r2SCAN, at 300 K with vibrations gives K₄Si₂₃ clathrate a r2SCAN volume at 300 K including vibrational effects of 20.43 A^3/atom. When it is measured, the volume is 20.24 Å³/atom (diffraction).